DFT results

We ran PBEsol on ordered Rb₀.₇₅Na₀.₂₅I₂ (space group Cm) (remark: doubtful) and found that its electron effective mass is 0.39 m0. We ran PBEsol on HfAu₂Cs₂Se₃S (space group P1) and found that its theoretical energy band gap is 1.11 eV. When L12 Pd₃Ti (+1.5% biaxial strain in the (111) plane) is calculated with PBEsol, the theoretical energy band gap is 0.00 eV. When Al₂RaBr₆ (space group R3) is calculated with HSE06+D3(BJ), the lowest zone-center optical phonon frequency (negative if imaginary) is 20.85 cm^-1. We ran r2SCAN+D3(BJ)-ATM on TeSe₃O (space group P1) (-1% biaxial strain in the (010) plane) and found that its E_strain is 0.371 meV per atom and its direction-averaged in-plane stress σip (positive for tension) is -0.225 GPa. We ran PBEsol on LiRhAl2 (space group Fm-3m) and found that its volume per atom is 13.4 Å³/atom. In experiments on it, the volume is 13.35 Å³/atom (diffraction). When ZrBa₂GeO₆ (space group Fm3̄m) is calculated with vdW-DF-cx, the enthalpy of formation is -3.06 eV/atom. We ran HISS+SOC on Sn₂AuPd₂ (space group P3̄m1) and found that its DOS within ~0.2 eV of EF is 0.262 states/eV per atom. When Fe₂InCu₃S₆ (space group C2) is calculated with PET-OMat-S (machine-learned potential) (remark: not the ground state), the isotropic aggregate VS is 2.298 km/s and the Debye temperature (elastic) is 285.7 K. We ran r2SCAN on Cd₂Sn₂As₂BiSb (space group C2) and found that its enthalpy of formation is -0.09 eV/atom. We ran AM05 on Ca2SiTe4 (space group I-42m) and found that its volume per atom is 38.2 Å³/atom. We ran HSE06 on InVF₃ (space group Pm3̄m) (-3% biaxial strain in the (111) plane, other dimensions held) and found that its ⟨dNN⟩ is 2.227 Å, its smallest first-neighbour distance of fluorine is 2.062 Å and its first-shell F bond distance (max.) is 2.062 Å.